Computed values

| crystal | symmetry | system | method | remark | magnetic moment [μB/atom] | measured |
|---|---|---|---|---|---|---|
| YCo2P2 | Fmmm | - | r²SCAN+rVV10 | - | 0.3 | - |
| Br4CrLi | I-4, #82 | - | DFT-r2SCAN | - | 0.0 | - |
| hexagonal FeTe | - | - | DFT-PBEsol | - | 0.7 | - |
| HfZrCrN3 | C2 | - | DFT-HSE06 | - | 0.5 | - |
| L12 CrPt3 | Pm-3m, #221 | +0.75% equibiaxial strain in (001) | r²SCAN+SOC | - | 0.8 | CrPt3 (Pm-3m): net moment = 0.63 μB/atom (from the magnetisation, on an annealed alloy) |
| Ba2LaO6Ru | P-1, #2 | - | PBEsol+SOC | not the ground state | 0.3 | - |
| CaF6Mn | R-3, #148 | +1.5% equibiaxial strain in (0001) | DFT-r2SCAN | - | 0.4 | - |
| Cl6FeLi | P-1, #2 | - | M08-SO | - | 0.0 | - |
| 1T-Te2V | P-3m1, #164 | -1.5% equibiaxial strain in (0001) | rVV10 | - | 0.4 | - |
| MgCd2CoO4 | R3m | - | DFT (LDA) | not the ground state | 0.4 | - |
| orthorhombic GdO3Sc | - | -3% uniaxial deformation along [001], cell otherwise fixed | DFT-PBEsol | - | 1.4 | - |
| beta-MnNi | - | +1.5% strain applied along the [001] axis | rMS-RPBEl | - | 2.4 | - |
| MoO6SiSn2 | R3, #146 | - | rVV10 | - | 0.2 | - |
| Cl5Cs2Mo | P4/mmm, #123 | - | DFT-PBEsol | not the ground state | 0.4 | - |
| VPt2S3Se3 | P3m1 | - | TASK | - | 0.1 | - |
| HgMn5S2Te4 | P3m1, #156 | - | DFT-HSE06 | not the ground state | 2.1 | - |